At the r²SCAN level, ScNiRh [Imma] shows a mean energy for a set of vacant lattice sites of 1.68 eV.

At the HSE06 level, AgIn2SbTe2 [Cm] shows a magnetic moment of 0.00 μB per atom.

At the r²SCAN level, a Mg$_{3}$Mn$_{4}$Si$_{4}$(121) slab [#71] shows an E$_{vac}$ − E$_{F}$ of 4.19 eV.

At the HSE06 level, Ga-jadeite (NaGaSi$_{2}$O$_{6}$) shows a calculated energy band gap of 6.41 eV.

According to a learned potential, on slabs that it relaxed and DFT didn't, Hf$_{3}$Si$_{2}$ [#127] has an average surface energy of the equilibrium crystal shape from slabs relaxed with a machine-learned potential rather than DFT of 2.39 J m⁻², a percentage area of the dominant form in the equilibrium habit, from slabs optimised with a machine-learned interatomic potential and not DFT of 34.9 %, a flatness of the Wulff polyhedron based on surface slabs relaxed only with a machine-learned force field of 1.01, an elongation of the equilibrium crystal shape from slabs relaxed with a machine-learned potential rather than DFT of 1 and a Wulff shape sphericity (MLIP-relaxed slabs, no DFT relaxation) of 0.97.

At the r²SCAN level, the (0001) surface of Fe6CoGe [R-3m] shows an E$_{vac}$ − E$_{F}$ of 4.61 eV.

According to r²SCAN+rVV10, AgCdInSe3 [I-42d] has an E$_{f}$ of -0.57 eV per atom.

At the r²SCAN level, a Hf$_{3}$C$_{2}$(103) slab [#70] shows a surface energy γ of 2.06 J m⁻².

According to r²SCAN, an Y$_{3}$Cu$_{9}$Al$_{2}$(123) slab [#71] has a surface energy γ of 1.34 J m⁻².

According to r²SCAN, MnNb$_{31}$N$_{32}$ [#221] has a mass per unit volume of 8.24 g/cm³, an energy above the convex hull of competing phases of 245 meV/atom, an E$_{coh}$ per atom of 6.62 eV per atom and a DOS at E$_{F}$ of 0.49 per eV per atom.

According to r²SCAN+rVV10, Ca$_{2}$LaIr [#62] has a magnetic moment of 0.00 μB per atom.

At the r²SCAN level, a Mg$_{3}$Al$_{2}$(110) slab [#213] (remark: on (110), next to Mg) shows a r2SCAN E$_{act}$ for surface dissociation of H$_{2}$ (gas-phase initial state) of 0.776 eV, an E$_{ads}$(dissociated H$_{2}$, adjacent fragments, r2SCAN) of -0.64 eV and an E$_{TS}$(H$_{2}$ dissociation, r²SCAN) of 0.78 eV.

At the r²SCAN level, SrFeSbO$_{5}$ [#15] shows an elongation of the equilibrium morphology of 1.126, a flatness of the equilibrium crystal shape of 1.16, a Wulff area fraction of the main facet family of 21 %, a weighted surface energy of the Wulff shape of 1.24 J m⁻², an energy of formation of a 5 nm nanocrystal of -1.980 eV per atom and an ECS sphericity of 0.94.

According to r²SCAN+rVV10, MgCd2Se3 [Cc] has a mean atomic volume of 27.6 Å3/atom.

According to HSE06, Ir$_{4}$Si$_{5}$ [#116] has a calculated direct gap E$_{g}$^dir of 0.71 eV and a calculated band gap including spin-orbit coupling of 0.66 eV.

At the r²SCAN+rVV10 level, BaCdSe$_{2}$ [#62] shows a mean atomic volume of 29.6 Å3/atom.

According to the study of doping limits (r²SCAN, against HSE06's band edges), InAl$_{2}$P$_{3}$ [#44] has a p-type Fermi level limit above E$_{v}$ of -0.17 eV, an n-type Fermi-level pinning position below the conduction band edge of -0.50 eV and a larger of the doping-limit offsets E$_{C}$ − E$_{lim}$(n) and E$_{lim}$(p) − E$_{V}$ of -0.17 eV.

At the r²SCAN, against HSE06's band edges level, the silver interstitial in X2 phase Y$_{2}$SiO$_{5}$ shows a donor depth below E$_{c}$ of 1.84 eV, an energy separation between the deepest defect level and the nearest band edge of 1.84 eV and an acceptor level above the VBM of 4.67 eV.

At the r²SCAN level, a Sc$_{2}$RhIn(110) slab [#225] shows a surface energy γ of 1.09 J m⁻².

At the r²SCAN level, a neutral vacancy on the gallium sublattice in Dy$_{2}$Au$_{3}$Ga$_{5}$ [#36] (at the Ga-rich extreme) shows a formation energy E$_{f}$ of 1.09 eV.

At the HSE06 level, BaHoAgS$_{3}$ [#12] shows a mass per unit volume of 5.70 g/cm³ and an energy above the convex hull of competing phases of 9 meV/atom.

According to r²SCAN, a BaNi$_{2}$Al$_{3}$(120) slab [#63] (spin polarization neglected) has an E$_{vac}$ − E$_{F}$ of 2.85 eV.

At the r²SCAN level, a Mg$_{2}$Ni$_{4}$C(311) slab [#227] (spin polarization neglected) shows a surface energy γ of 0.50 J m⁻².

According to r²SCAN, TaWRe$_{2}$ [#225] has a mean atomic volume of 15.7 Å3/atom.

At the r²SCAN+rVV10 level, Ba$_{7}$Pt$_{5}$ [#12] shows a magnetic moment of 0.00 μB per atom.

At the r²SCAN level, a Co$_{2}$TaAl(111) slab [#225] shows a surface energy γ of 3.11 J m⁻².

According to an estimate of Ce³⁺'s light (r²SCAN+U ΔSCF and a learned potential's force constants), Ba$_{9}$Y$_{2}$Si$_{6}$O$_{24}$ [#148] has an estimated Ce³⁺ Stokes shift of 0.21 eV and a predicted full width at half maximum of each of the two Ce³⁺ emission sub-bands at 300 K of 194 meV.

According to r²SCAN, LiSc$_{2}$Au$_{3}$ [#164] has a calculated energy band gap of 0.00 eV.

At the HSE06 level, BaTi$_{2}$O$_{5}$ [#5] shows a calculated direct gap E$_{g}$^dir of 4.21 eV.

According to r²SCAN, Y$_{4}$O$_{4}$S$_{3}$ [#38] has an E$_{f}$ of -3.17 eV per atom.

According to r²SCAN+rVV10, against HSE06's band edges, a cobalt-for-gold substitution in Sr$_{2}$AuP [#11] has a donor depth below E$_{c}$ of 0.24 eV and an energy separation between the deepest defect level and the nearest band edge of 0.59 eV.

According to r²SCAN+rVV10, the (001) surface of BiSe2 [C2/m] has an electron affinity at the semilocal level of 4.10 eV and a VBM depth below vacuum (semi-local functional) of 4.97 eV.